Q: What does DFT-r2SCAN give for the Zr-Pt-Ni compound Zr₂PtNi in Pmn2₁?
A: The volume per atom is 17.9 Å^3/atom.

Q: What does DFT-PBEsol give for ordered Hf₂CoNiSi₂.₅Ge₁.₅ in Cm?
A: The volume per atom is 14.2 Å^3/atom.

Q: What does DFT-PBEsol give for Zr2TiAu in P4/mmm?
A: The volume per atom is 19.4 Å^3/atom.

Q: What does DFT-r2SCAN give for CaAuSb (calcium gold antimonide) in P6₃mc?
A: The volume per atom is 25.3 Å^3/atom.
As measured, CaAuSb (P63/mmc) has a volume of 23.85 Å³/atom (diffraction).

Q: What does r2SCAN+D3(BJ) give for Sb₂SeTe₂ in P2₁/m?
A: The volume per atom is 31.2 Å^3/atom.
Experiment gives Sb2SeTe2 (R-3m) a volume of 30.32 Å³/atom (302 K, diffraction).

Q: What does mBEEF give for MgYPd₅AsP in P4mm?
A: The volume per atom is 16.1 Å^3/atom.

Q: What does DFT-PBEsol give for ordered Mg₀.₄Cd₀.₆S₀.₂Te₀.₈ in Imm2?
A: The volume per atom is 31.5 Å^3/atom.

Q: What does DFT-r2SCAN give for the Mg-Sc compound Mg₅Sc₄ in I4/mmm?
A: The volume per atom is 23.5 Å^3/atom.